Calculations on orthorhombic InS (Pnnm starting model) with DFT (LDA) yield a bulk modulus B of 44 GPa.
With GFN1-xTB (tight binding), we obtain for Ti$_5$C$_2$N$_3$ (R$\bar{3}$m) a bulk modulus B of 247 GPa.
With PBE+D3(BJ), we obtain for InTe-II a bulk modulus B of 47 GPa. In experiments on it, the bulk modulus is 69.7 GPa (6-coordinate).
With DFT-PBE, we obtain for TiAg$_3$ (Pm$\bar{3}$m) a bulk modulus B of 92 GPa.
With DFT-PBEsol, we obtain for Ba$_2$ScTaO$_6$ (P4/mmm) (P4/mmm ordered phase, 67% dissimilar pairs) a bulk modulus B of 159 GPa.
Calculations on Ga$_3$PAs$_2$ (I$\bar{4}$m2) (at the lattice parameters of In$_3$PAs$_2$) with DFT-PBE yield a bulk modulus B of 17 GPa.
With DFT-PBEsol, we obtain for Zr3Si3N8 (P-6) a bulk modulus B of 125 GPa.
With MACE-MPA-0 (machine-learned potential), we obtain for TaW$_2$Mo (P2/m) a bulk modulus B of 322 GPa.
With DFT-PBEsol, we obtain for GaAl2As2Bi (P3m1) (on the lattice of GaAl2As2Sb) a bulk modulus B of 66 GPa.
With PET-OMat-S (machine-learned potential), we obtain for Ruddlesden-Popper Sr$_2$SnO$_4$ (I4/mmm) (pressure: 4 GPa) a bulk modulus B of 130 GPa. Experimentally, Sr2SnO4 (I4/mmm) at ambient pressure has a bulk modulus of 122 GPa (powder, synchrotron XRD in a diamond anvil cell).
Calculations on Cu$_3$Zn$_3$P$_4$ (P$\bar{4}$3m) with PET-OMat-S (machine-learned potential) yield a bulk modulus B of 89 GPa.
Calculations on Fe$_3$Si (Pm$\bar{3}$m) with DFT-PBEsol yield a bulk modulus B of 207 GPa.